First-principles data

Task: estimate the r2SCAN meta-GGA result for Fe<sub>5</sub>Ge (P-3m1) (remark: without LO-TO splitting).
Answer: ω<sub>max</sub>(Γ) 299 cm^-1

Task: estimate the HSE06 hybrid DFT result for Cs2SrZnBr6 (Fm-3m).
Answer: ΔE<sub>f</sub> -1.81 eV atom⁻¹

Task: estimate the HSE06 hybrid DFT result for In<sub>2</sub>ScAlO<sub>6</sub> (R-3).
Answer: calculated energy gap 3.98 eV

Q: What does MACE-MPA-0 (machine-learned potential) give for Ni<sub>2</sub>In<sub>2</sub>Sb (P-3m1)?
A: The volume per atom is 18.6 Å3/atom.

Q: What does MACE-MPA-0 (machine-learned potential) give for HfZr<sub>2</sub>O<sub>3</sub> (P-62c)?
A: The maximum zone-centre vibrational frequency of the computational cell is 566.7 cm^-1 and the alloy formation enthalpy from the P-62m parent compounds ZrO and HfO is -24.17 meV/atom.

Q: What does rVV10 give for Sc2PbS4 (R-3m)?
A: The minimum optical phonon frequency ω<sub>min</sub> at the Γ point (imaginary modes negative) is 15.20 cm^-1.

Q: What does DFT (PBEsol) give for Cs<sub>2</sub>CuAuO<sub>4</sub> (Amm2)?
A: The directionally averaged hole effective mass (harmonic mean) is 1.974 m_0, the Hill-averaged shear modulus G<sub>H</sub> is 11.71 GPa, the aggregate Young's modulus Y (VRH) is 31.29 GPa, the isotropic Poisson ratio (VRH) is 0.336 and the longitudinal wave velocity of the polycrystalline aggregate is 2.977 km/s.

Task: estimate the HSE06 hybrid DFT result for AlBAsSb (Pmm2) (+4.5% uniaxial strain along [001], other dimensions held).
Answer: calculated energy gap 0.00 eV

Task: estimate the TASK result for Be2SnSiAs4 (I-4).
Answer: directionally averaged hole effective mass (harmonic mean) 0.215 m_0

Task: estimate the r2SCAN meta-GGA result for ordered Al<sub>0.75</sub>Ga<sub>0.25</sub>N (Amm2).
Answer: maximum zone-centre vibrational frequency of the computational cell 809.7 cm^-1 and alloy formation enthalpy from the P42/mnm parent compounds GaN and AlN 5.455 meV/atom

Q: What does vdW-DF2 give for Ba<sub>2</sub>VO<sub>4</sub> (I4/mmm) (+3% biaxial strain in the (100) plane)?
A: The calculated energy gap is 0.00 eV.

Q: What does r2SCAN meta-GGA give for GaAl2P3 (Imm2)?
A: The transverse wave speed c<sub>T</sub> in a polycrystalline solid is 4.292 km/s and the elastic Debye temperature θ<sub>D</sub> is 519.0 K.

When unstrained Pt3Ag (Pm-3m) is measured, the volume is 14.83 Å³/atom (diffraction).
Q: What does rVV10 give for L1₂-ordered Pt<sub>3</sub>Ag (+0.8% uniaxial strain along [001])?
A: The volume per atom is 16.5 Å3/atom.

Q: What does AM05 give for Ti<sub>2</sub>IrNi<sub>3</sub> (R-3m)?
A: The ΔE<sub>f</sub> is -0.45 eV atom⁻¹.

Task: estimate the r²SCAN+D3(BJ) result for BeSnPAs (I2<sub>1</sub>2<sub>1</sub>2<sub>1</sub>) (remark: doubtful: it includes the strain energy of another functional's geometry).
Answer: ΔE<sub>f</sub> -0.26 eV atom⁻¹

Q: What does SOGGA give for Ti<sub>2</sub>V<sub>3</sub>C<sub>4</sub> (C2/m)?
A: The ΔE<sub>f</sub> is -0.72 eV atom⁻¹.

Q: What does r2SCAN meta-GGA give for TaVW<sub>2</sub> (Imm2)?
A: The dimensionless electron–phonon coupling λ<sub>el</sub>-ph is 0.476 and the average distance an electron travels between collisions at 300 K is 8.405 nm.

Q: What does SG4 give for GeSi8C (R3m) (at 8 GPa)?
A: The D(E) averaged from about 0.2 eV below to about 0.2 eV above E<sub>F</sub> is 0.111 states/eV per atom.

Q: What does DFT (PBEsol) give for Ba<sub>2</sub>Mg<sub>2</sub>P<sub>2</sub>O (P6<sub>3</sub>/mmc)?
A: The directionally averaged hole effective mass (harmonic mean) is 0.546 m_0, the Hill-averaged shear modulus G<sub>H</sub> is 32.88 GPa, the aggregate Young's modulus Y (VRH) is 82.74 GPa, the elastic stiffness constant C<sub>11</sub> is 102.3 GPa and the elastic stiffness constant C<sub>12</sub> is 53.82 GPa.

Q: What does r2SCAN meta-GGA give for Mg<sub>3</sub>HfZr<sub>5</sub> (Cm)?
A: The ΔE<sub>f</sub> is 0.04 eV atom⁻¹.

Task: estimate the DFT-LDA result for Sb<sub>2</sub>Se<sub>2</sub>Te (R-3m) (+1.5% shear strain between [11-20] and [0001]).
Answer: minimum optical phonon frequency ω<sub>min</sub> at the Γ point (imaginary modes negative) 58.19 cm^-1

Task: estimate the DFT (PBEsol) result for SnC (P42/mnm) (-0.5% uniaxial strain along [001]).
Answer: calculated energy gap 1.07 eV

Q: What does DFT-LDA give for MgCdHg<sub>3</sub>S<sub>5</sub> (R3m) (-4.5% biaxial strain in the (10-10) plane)?
A: The calculated energy gap is 0.00 eV.

Q: What does rVV10 give for YNiNS (R-3m)?
A: The volume per atom is 17.0 Å3/atom.